First-principles data

[r²SCAN+rVV10] TaO2I (Cmcm): calculated smallest direct gap = 1.25 eV
[r2SCAN meta-GGA] cubic ZnO (zinc(II) oxide) (F-43m): calculated Eg = 1.13 eV [measured: band gap 3.27 eV (zinc blende)]
[HSE06 hybrid DFT] trigonal HfLuNO2 (P3m1): magnetic moment per atom = 0.00 μB/atom
[r²SCAN+U fit to orders] orthorhombic potassium cobalt manganese oxide (KCoMn2O6) (Cmcm), transition: Curie: Curie–Weiss temperature ΘCW from exchange parameters fitted to magnetic orderings = 18 K
[r²SCANh] LiInMo2O8 (C2/c): ΔHf = -2.11 eV/atom
[r²SCAN+rVV10] tetragonal cesium lithium chloride (Cs3Li2Cl5) (P-4m2): volume per atom = 28.4 Å^3/atom
[r2SCAN meta-GGA] tetragonal sodium thallium sulfide (Na3Tl5S8) (P422): volume per atom = 24.2 Å^3/atom
[HSEsol] Rb2CuSb (Cmme): magnetic moment per atom = 0.00 μB/atom
[r2SCAN meta-GGA] tetragonal niobium cobalt carbide (NbCoC2) (P4/nmm): magnetic moment per atom = 0.00 μB/atom
[DFT (PBE)] orthorhombic B4CrSiV3 (Pmmn), no spin: density = 5.51 g/cm³, cohesion energy = 6.21 eV/atom, D(EF) = 0.32 per eV per atom
[r2SCAN meta-GGA] Heusler InMnNi2: volume per atom = 13.7 Å^3/atom [measured: volume 13.96 Å³/atom (diffraction)]
[r²SCAN+rVV10] orthorhombic barium copper vanadium selenide (BaCuVSe4) (Ama2): density = 4.95 g/cm³, E_hull (compound itself excluded from the hull) = 58 meV atom⁻¹, cohesion energy = 4.26 eV/atom
[r²SCAN+rVV10] tetragonal H4K2O6Os (I4/m): magnetic moment per atom = 0.00 μB/atom
[r2SCAN meta-GGA] monoclinic FeSSe (P21/c): density = 6.18 g/cm³, cohesion energy = 3.78 eV/atom
[HSE06 hybrid DFT] CsPrCdTe3 (Cmcm) (remark: 4f levels left out): calculated Eg = 2.14 eV
[r²SCAN+rVV10] Cd3ZnSe4 (I-42m): magnetic moment per atom = 0.00 μB/atom